Simulation summary

GAM predicts that C6Cl4O2 in P21/c (-0.75% biaxial strain in the (001) plane) (remark: doubtful) has a m_e* of 4.90 mₑ.
DFT-LDA gives MgCd2Se2Te in P3m1 a cell volume per atom of 29 Å^3/atom.
r²SCAN gives Ni2CuSn in Fm-3m (-1% biaxial strain in the (111) plane) a cell volume per atom of 13 Å^3/atom. Experiment gives unstrained Ni2CuSn (Fm-3m) a volume of 13.05 Å³/atom (diffraction).
HSE predicts that BiBa3O in Pm-3m (+2% biaxial strain in the (111) plane) has a theoretical band gap of 0.0 eV.
HSE06+BSE gives Sb2SeO6 in Ccce an exciton binding energy (lowest direct state) of 0.342 eV.
PBEsol+DMFT gives SnAuRhTi in F-43m a maximum long-time d-shell magnetic moment in the paramagnetic phase of 0.195 μ_B, a maximum equal-time d-shell moment of 1.609 μ_B and a quasi-particle mass in units of the bare band mass of 1.193.
GGA-PBEsol gives NiLa2Si3 in P-62m a cell volume per atom of 20 Å^3/atom.
OFR2 predicts that InPd7 in I4/mmm (at 2.5 GPa) has a DOS within ~0.2 eV of E_F of 1.224 states/eV per atom.
HSE gives ordered NiGe0.5Si0.5 in P4/nmm a DOS within ~0.2 eV of E_F of 0.223 states/eV per atom.
GGA-PBEsol predicts that Tl4MoS4 in P-43m (remark: doubtful) has a highest spin moment of any atom of 0.165 μ_B.
DFT-LDA gives InCs2I5 in P4/mmm (remark: doubtful) a direction-averaged hole mass m_h (harmonic mean) of 0.683 mₑ.
GGA-PBEsol gives InNiTi6 in Pm-3 (at 1.5 GPa) a DOS within ~0.2 eV of E_F of 1.206 states/eV per atom.
GGA-PBEsol gives MnLa2O4 in I4/mmm a cell volume per atom of 13 Å^3/atom.
PBEsol+SOC predicts that Ta2Mo2S5Te3 in P3m1 (remark: doubtful) has a magnetic moment per atom of 0.0 Bohr magnetons per atom.
r²SCAN predicts that Sn2Pd3Ni5Sr4Ge6 in Fmm2 has a DOS within ~0.4 eV of E_F of 0.563 states/eV per atom.
PET-MAD-S 1.6 (machine-learned potential) gives PbTe in Pm-3m (at 1.5 GPa) a cell volume per atom of 31 Å^3/atom. Experiment gives PbTe (Fm-3m) at ambient pressure a volume of 33.73 Å³/atom (diffraction).
r²SCAN gives Nb2SrBaO6 in Fm-3m a DOS within ~0.2 eV of E_F of 0.245 states/eV per atom.
GGA-PBEsol gives SnLi2GeSe4 in Cm a ρ of 4.635 g/cc, a mean nearest-neighbor separation of 2.468 Å, a unit-cell parameter a of 8.022 Å, a cell parameter along the b axis of 9.627 Å, a lattice parameter c of 6.189 Å and a lattice angle β of the conventional cell of 128.6 deg.
PET-OMat-S (machine-learned potential) predicts that Bi2SnTi6 in P-62m has a cell volume per atom of 20 Å^3/atom.
r²SCAN gives Ru2Ni3 in Immm (remark: doubtful: it includes the strain energy of another functional's geometry) a ΔE_f of 0.2 eV/atom.
r²SCAN gives Ga3V2Ti in Cmmm a ΔE_f of -0.4 eV/atom.
GGA-PBEsol gives IrCeCa2 in Cmcm a spin polarization near the Fermi level of 68.51 % and a highest spin moment of any atom of 0.630 μ_B.
r²SCAN predicts that cubic K2TeBr6 (-3% uniaxial strain along [001]) has a direction-averaged hole mass m_h (harmonic mean) of 1.226 mₑ, a strain energy E_s of 1.259 meV atom⁻¹ and a uniaxial normal stress (compression negative) of -0.365 GPa.
r²SCAN predicts that Al3CuPtIr in Cmmm has a DOS within ~0.4 eV of E_F of 0.282 states/eV per atom.
MS0 gives Al6Ag5 in Immm (at 3 GPa) a DOS within ~0.4 eV of E_F of 0.296 states/eV per atom.
SG4 predicts that GaAu2RhSc4 in R-3m has a theoretical band gap of 0.0 eV.
PET-OMat-S (machine-learned potential) gives CoOsCaC2 in I-4m2 a ΔE_f of 0.1 eV/atom.
GAM predicts that AlZnSc2 in P4/mmm (remark: without LO-TO splitting) has an ω_max(Γ) of 317 1/cm.
SCAN predicts that AuCu3-type Pd3Lu has a DOS within ~0.2 eV of E_F of 0.593 states/eV per atom and a mean Fermi speed of 4.171 10⁵ m/s.
rev-vdW-DF2 gives ZnAl2GeO6 in P-3m1 (on the lattice of ZnGa2GeO6) an arithmetic mean of the Voigt and Reuss shear moduli of 41.27 GPa, an E_VRH of 100.2 GPa, a C11 of 244.3 GPa, a C12 of 90.49 GPa, a C13 of 20.82 GPa and a C33 of 30.21 GPa.
r²SCAN gives Heusler InCo2Fe a ρ of 9.140 g/cc, a mean nearest-neighbor separation of 2.572 Å, a unit-cell parameter a of 5.941 Å and an average of the 8 shortest interatomic distances from the In site of 2.572 Å. When InCo2Fe (Fm-3m) is measured, a = 5.716 Å (diffraction).
rev-vdW-DF2 predicts that SnLa2Br2 in P-3m1 has a C33 of 20.50 GPa, a C44 of 15.33 GPa and a ν_H of 0.267.